Computed values

Experiment gives Nb3Te4 (P63/m) a volume of 25.69 Å³/atom (diffraction). Calculations on Nb3Te4 in P6_3/m with r2SCAN yield a cell volume per atom of 26.5 Å3/atom.

With r2SCAN, we obtain for OsCo in Pmma a cell volume per atom of 12.3 Å3/atom.

With r2SCAN, we obtain for TaTl3Te4 in I-43m a cell volume per atom of 37.1 Å3/atom.

With r²SCAN+rVV10, we obtain for PtCd7Hg8Te8Se8 in P1 (spin polarisation off) a cell volume per atom of 30.9 Å3/atom.

With r2SCAN, we obtain for TaAu8 in I4/mmm a cell volume per atom of 17.6 Å3/atom.

Calculations on YAl2N3 in Cmc21 with r2SCAN yield a cell volume per atom of 12.4 Å3/atom.

Calculations on Ga5Yb3O12 garnet with HSE06 yield a cell volume per atom of 11.3 Å3/atom.

Calculations on Ag2CuSbS4 in I-4 with HSE06 yield a cell volume per atom of 22.8 Å3/atom.

With r²SCAN+rVV10, we obtain for LaGeSe3 in P2_1/c a cell volume per atom of 26.6 Å3/atom.

Calculations on Cd2TeS in Cm with r²SCAN+rVV10 yield a cell volume per atom of 29.4 Å3/atom.

Calculations on NiLi2OF2 in I4/mmm with r²SCAN+rVV10 yield a cell volume per atom of 8.4 Å3/atom.

With r2SCAN, we obtain for Rh3La7 in P6_3mc a cell volume per atom of 29.4 Å3/atom.

With r2SCAN, we obtain for Al8Ta12ON3 in R32 (spin polarisation off) a cell volume per atom of 14.3 Å3/atom.

Calculations on Y4Mg3In in R-3m with r2SCAN yield a cell volume per atom of 27.2 Å3/atom.

In the lab, La3Te4 (I-43d) shows a volume of 31.79 Å³/atom (diffraction). With PBEsol, we obtain for Th3P4-type La3Te4 a cell volume per atom of 30.9 Å3/atom.

Calculations on AgSi26C27 in F-43m with r2SCAN yield a cell volume per atom of 10.5 Å3/atom.